In the lab, SnCl2 (Pnma) shows a volume of 26.49 Å³/atom (diffraction). Calculations on cotunnite-type SnCl2 with r²SCAN+rVV10 yield a volume of 26.8 A^3/atom. Calculations on Co2Ni2CuAl5 (P2/m) with PBEsol yield a volume of 11.8 A^3/atom. Calculations on Sc5Ge3 (P63/mcm) (-1.5% biaxial strain in the (0001) plane) with PBEsol yield a volume of 19.1 A^3/atom. As measured, Cu2As2O7 (C2/c) has a volume of 12.40 Å³/atom (293 K, diffraction). With PET-OMat-S (machine-learned potential), we obtain for Cu2As2O7 (C2/m) a volume of 13.3 A^3/atom. Calculations on Fe5Pt4Ni (P4/mmm) (-1.5% uniaxial strain along [001]) with PBEsol yield a volume of 12.9 A^3/atom. Calculations on Ga2Al5P7 (R3m) (-2% uniaxial strain along [11-20]) with r²SCAN yield a volume of 20.2 A^3/atom. Calculations on La4PSe3 (I4/mmm) (+2.25% biaxial strain in the (001) plane) with PET-MAD-S 1.6 (machine-learned potential) yield a volume of 29.3 A^3/atom. With PBEsol, we obtain for YRu (P63/mmc) a volume of 22.3 A^3/atom. Measurements on unstrained MgTiO3 (R-3) find a volume of 10.26 Å³/atom (diffraction). Calculations on LiNbO3-type MgTiO3 (+2.25% uniaxial strain along [1-100]) with rigid-ion Morse (force field) yield a volume of 10.4 A^3/atom. Calculations on PtPdSi2 (P21/m) (+3.6% biaxial strain in the (010) plane) with optB88-vdW yield a volume of 15.9 A^3/atom. With PET-MAD-S 1.6 (machine-learned potential), we obtain for HgPb3S2SeTe (I4mm) a volume of 29.3 A^3/atom. Calculations on Mo4CoRh (F-43m) with r²SCAN yield a volume of 15.5 A^3/atom.